Computed values

Zr5CuBi3 in P63/mcm
functional: DFT-r2SCAN
cell volume per atom: 21.9 Å^3/atom
experiment: volume 22.81 Å³/atom (293 K, diffraction)

PbGeBr2Cl2 in Pm
functional: r2SCAN+rVV10
remark: without LO-TO splitting
highest optical phonon frequency at Γ: 252 cm⁻¹

SnTl₂As₂S₆ in P3̄, no. 147
functional: DFT-r2SCAN
electron density-of-states effective mass: 0.40 m_0
lightest principal electron mass: 0.38 m_0
heaviest principal electron mass: 0.48 m_0
energy separation to the next conduction band at the CBM: 1.34 eV
hole density-of-states effective mass: 5.41 m_0
hole effective mass in the lightest direction: 1.18 m_0

GaBaN in P4/nmm, no. 129
functional: r2SCAN+rVV10
cell volume per atom: 21.6 Å^3/atom